| compound | symmetry | case | method | remark | result | experimental value |
|---|---|---|---|---|---|---|
| O5 Ta2(100) surface | Pmmn, no. 59 | 7.7 Å thick | GGA-PBE | doubtful: it includes the strain energy of another functional's geometry | surface energy 0.62 J/m² | - |
| O4 Si1 Sn1(110) surface | C222_1, no. 20 | 10.2 Å thick | PW91 | - | electron affinity 5.89 eV | - |
| S3 Te2 Zn5 | C2, no. 5 | neutral Te vacancy defect, 40 atoms per supercell | PBE+D3 | - | computed widest gap near the Fermi level 1.818 eV; computed gap between filled and empty levels 1.818 eV | - |
| Ta3B4 | Immm | (010) surface, 8.2 Å film | PET-MAD-S 1.6 (machine-learned potential) | - | surface energy 3.88 J/m² | - |
| Mg2Zn2S3Se | P3m1 | (11-20) surface, 5.9 Å film | WC | - | surface energy 0.60 J/m² | - |
| Ge1 N4 O2 Si2 Zr1 | P1, no. 1 | - | GGA-PBE | - | volume 14.3 Å³ per atom | - |
| Ge1 In2 Te4 | - | Te-site Cl (6-fold site) in a sheet, with 25% chlorine | MS2 | - | density of states within about 0.4 eV of the Fermi level 0.388 states/eV per atom | - |
| Al3 P1 Sb2(100) surface | Imm2, no. 44 | 10.5 Å thick | PBEsol+D3 | doubtful: it includes the strain energy of another functional's geometry | surface energy 0.81 J/m² | - |
| Se1 Zn1 | Imm2, no. 44 | Se-site Cl, doped at 1 in 16, biaxially strained by -0.75% in the (110) plane | PET-MAD-S 1.6 (machine-learned potential) | - | substitution energy 0.17 eV | - |
| Ca4AsSbO | I4mm | (100) surface, 9.1 Å film | GGA-PBE | - | ionization energy 2.78 eV | - |
| Ca1 Mg1 O6 Si2 | R-3, no. 148 | - | GGA-PBEsol | - | volume 11.2 Å³ per atom | Ca1 Mg1 O6 Si2 (C2/c): volume = 10.97 Å³/atom (diffraction) |
| RhNiAs | P4/nmm | (100) surface, 7.1 Å film | GGA-PBEsol | - | work function 4.87 eV | - |
| Ca1 Pd5 | P6/mmm, no. 191 | Ca-site Ti, doped at 1 in 6, biaxially strained by +1.6% in the (0001) plane | GGA-PBEsol | - | lattice constant a 5.341 Å; lattice constant c 4.316 Å; mean distance from the doped site to its 18 nearest neighbours 3.282 Å; change in volume per atom -0.497 % | - |
| tetragonal rutile VO2(100) surface | - | 6.8 Å thick | r2SCAN+rVV10 | - | work function 5.97 eV | VO2 (P21/c): work function = 4.81 eV |
| pyrite-type PdSe2(001) surface | - | 6.2 Å thick | GGA-PBEsol | doubtful | density of states within about 0.2 eV of the Fermi level 0.301 states/eV per atom | - |
| Al3 Ga2 In1 Sb6 | C2, no. 5 | - | r²SCAN | - | hole mass (harmonic mean over directions) 0.112 m_e | - |
| CoPtCu | P3m1 | - | GGA-PBEsol | - | elastic constant C13 131.1 GPa; elastic constant C33 354.5 GPa; elastic constant C44 75.06 GPa; largest spin moment on one atom 1.730 μB; Poisson's ratio (Hill average) 0.309 | - |
| Ag1 Br4 Ga1 | C2/m, no. 12 | two-dimensional crystal, 1-layer slab | HSE06@PBE | - | ionization energy 7.03 eV | - |
| alpha-cristobalite GeO2(001) surface | - | 11.0 Å thick | r²SCAN | - | ionization energy 8.50 eV | - |
| calcite CaCO3 | R-3c, no. 167 | neutral Ca vacancy defect, 40-atom simulation cell, with respect to the elemental phases | MS2 | doubtful: it includes the strain energy of another functional's geometry | formation energy 10.38 eV | - |
| Mg2 Pb2 S1 Se3 | P1, no. 1 | neutral S vacancy defect (next to 2 Mg and 4 Pb), 32-atom simulation cell, with respect to the elemental phases | DFT-LDA | doubtful: it includes the strain energy of another functional's geometry | formation energy 2.88 eV | - |
| InAlN2 | Cm | C substituting for N (site 4 of 6), 1 in 18 | PBE0 | - | computed gap between filled and empty levels 1.601 eV; net spin moment of the cell 1 μB; largest spin moment on one atom 0.375 μB | - |
| HfTaNbC3 | P3m1 | neutral Nb vacancy, 24-atom cell | GGA-PBE | - | density of states within about 0.4 eV of the Fermi level 0.258 states/eV per atom | - |
| Ge1 Mo1 Si5 W2 | Cm, no. 8 | - | GGA-PBE | - | density of states within about 0.4 eV of the Fermi level 0.151 states/eV per atom; energy of mixing from W3GeSi5 and Mo3GeSi5 in the Cm structure -1.149 meV/atom | - |
| Sn | P6_3/mmc, no. 194 | substitutional P atom (site 1 of 2), with 12.5% phosphorus | r²SCAN | doubtful | density of states within about 0.4 eV of the Fermi level 0.191 states/eV per atom | - |
| Ba1 O6 Pb1 Zr2 | Pmm2, no. 25 | neutral O vacancy defect (2-fold site), 30-atom simulation cell, with respect to the elemental phases | GGA-PBEsol | - | formation energy 5.11 eV | - |
| TiGeSi | F222 | (110) surface, 8.4 Å film | DFT-LDA | - | work function 4.11 eV | - |
| Cu3 Li1 | Pm-3m, no. 221 | - | GGA-PBEsol | - | computed band gap 0.00 eV | - |
| Cd1 Ge1 Mg1 O6 Sn1 | R3, no. 146 | - | GGA-PBEsol | - | electron effective mass 0.24 electron masses | - |
| anti-La2O3-type Mg3Sb2 | - | Mg-site Ag (7-fold site), 1 out of 18 | PBE+D3 | doubtful: it includes the strain energy of another functional's geometry | substitution energy 0.95 eV | - |
| N3 Nb1 Ta2 | P-62m, no. 189 | Nb-site Bi, 1 out of 6 | GGA-PBEsol | - | lattice constant a 5.229 Å; lattice constant c 5.877 Å; mean distance from the doped site to its 6 nearest neighbours 2.351 Å; change in volume per atom 3.095 % | - |
| WC-type TaN(11-20) surface | - | 4.4 Å thick | GGA-PBEsol | - | mean distance to the nearest neighbour 2.105 Å; distance between the film's outermost nuclei 2.765 Å; shortest distance between two atoms 2.061 Å | - |